LiSm₃SiS₇ [P6₃] by r2SCAN+rVV10 → static dielectric constant 15.3
LiUO2(BO3) [P1] by PBEsol → atomic volume 12.0 Å³ per atom [experiment: LiUO2(BO3) (P21/c): volume = 12.58 Å³/atom (diffraction)]
yttrium silver silicide Y₃Ag₄Si₄ [Immm] by r2SCAN → total magnetic moment per atom 0.00 μ_B/atom
K2GeO2S [C2/m] by r2SCAN → atomic volume 21.6 Å³ per atom
niobium phosphide NbP₄ [C2/c] by PBEsol, Reuss's bound at 300 K → BR (300 K, PBEsol) 123 GPa
lithium niobium nitride LiNbN₂ [P6₃/mmc] by r2SCAN → atomic volume 10.6 Å³ per atom
NaSrPO₄ [Pnma] by r2SCAN+rVV10 → atomic volume 14.2 Å³ per atom
cadmium aluminum telluride CdAl₂Te₄ [P3̄m1] by r2SCAN → electron DOS mass 0.31 m_e, effective electron mass mn* in the direction of lowest mass 0.21 m_e, largest principal value of the conduction-band effective mass tensor 0.30 m_e, CB to CB+1 separation ΔE at the CBM k-point 0.51 eV, DOS effective mass md* for holes 5.12 m_e, lowest hole effective mass in any crystal direction 0.54 m_e
Li2O [Fm-3m] by r2SCAN, averaged at 300 K → average effective mass of holes 2.18 m_e
cesium strontium chloride CsSrCl₃ [Cmcm] by r2SCAN+rVV10 → total magnetic moment per atom 0.00 μ_B/atom
intermetallic LiAg₂ [I4/mmm] by phonons alone in r2SCAN, at 300 K → electronic mean free path ℓ at room temperature calculated with r²SCAN 23.6 nm
AgSn₅Sb₃P [Cm] by a learned potential, on a structure that the potential relaxed and DFT didn't → mean atomic volume of the structure optimised with a machine-learned potential and not with DFT 25.55 Å³ per atom, E_f (MLIP energy and geometry, not DFT-relaxed) 0.031 eV/atom, MLIP energy above competing phases (MLIP-relaxed structure, no DFT relaxation) 70 meV atom⁻¹